Simulation summary

In the lab, Y2BaO4 (orthorhombic, Pnma) shows a thermal conductivity of 3.1 W/(m K) (298 K). PET-MAD-S 1.6 (machine-learned potential) predicts that Y$_2$BaO$_4$ (Cmcm) has a lowest optical phonon at the zone centre (negative if imaginary) of 59.69 cm⁻¹, a mean lattice thermal conductivity at 300 K of 6.876 W/(m K) and a mean lattice thermal conductivity at 300 K with a single isotope of each element of 6.900 W/(m K).
In the lab, unstrained VLuO4 (I41/amd) shows a volume of 12.80 Å³/atom (298 K, diffraction). DFT (r2SCAN) predicts that zircon-type VLuO$_4$ (I4$_1$/amd) (ε_[110] = -1%, uniaxial) has a volume of 13 Å³/atom.
PET-MAD-S 1.6 (machine-learned potential) gives Pd3In (P63/mmc) a shear modulus (Hill average) of 42.60 GPa, a Young's modulus (Hill average) of 115.7 GPa, an elastic constant C11 of 195.4 GPa, an elastic constant C12 of 111.2 GPa, an elastic constant C13 of 97.06 GPa and an elastic constant C33 of 218.9 GPa.
hybrid DFT (HSE06) predicts that NaGaAs (C2/m) has a shortest distance from Ga to its first shell of neighbours of 2.516 Å and a longest distance from Ga to its first shell of neighbours of 2.612 Å.
When unstrained SiC (3-layer polytype, F-43m) is measured, the highest zone-centre phonon is 795 cm⁻¹ (Raman). PET-OMat-S (machine-learned potential) predicts that SiC (C2/m) (uniaxially strained by -3.6% along [100], zero transverse strain) (remark: without LO-TO splitting) has a top optical phonon of 1022 cm-1.
DFT (r2SCAN) gives Sc6Sn2SiTe3 (C2/m) a mean distance from Si to its 6 nearest neighbours of 2.749 Å and a mean distance from Sn to its 6 nearest neighbours of 2.884 Å.
optB88-vdW gives AsSeCl (P2$_1$/m) a hole mass (harmonic mean over directions) of 1.580 m_e.
PET-MAD-S 1.6 (machine-learned potential) gives ZnBeTe$_2$ (Pmc2$_1$) an energy of formation of -0.5 eV/atom.